| Crystal | Symmetry | Method | Atomic volume [Å³ per atom] | experimental value |
|---|---|---|---|---|
| Ta4AlC3 | P63/mmc | PBE | 12.9 | volume 12.64 Å³/atom (293 K, diffraction) |
| CaBi2 | Cmcm | PBEsol | 29.8 | volume 30.82 Å³/atom (diffraction) |